Simulation summary

| formula | space group | experimental value | functional | remark | ΔH$_{f}$ [eV/atom] |
|---|---|---|---|---|---|
| tetragonal Ti$_{2}$Ag | No. 139 | formation enthalpy = -6.901 kJ/mol (powder, direct synthesis calorimetry) | HSE06 hybrid DFT | - | -0.05 |
| cubic CaAlF$_{6}$ | No. 225 | - | TPSS | doubtful: it includes the strain energy of another functional's geometry | -3.20 |
| monoclinic ZrGe$_{3}$S$_{2}$Se$_{6}$ | No. 6 | - | DFT-LDA | - | -0.45 |
| rhombohedral In$_{4}$NPAs$_{2}$ | No. 160 | - | HSE06 hybrid DFT | - | -0.06 |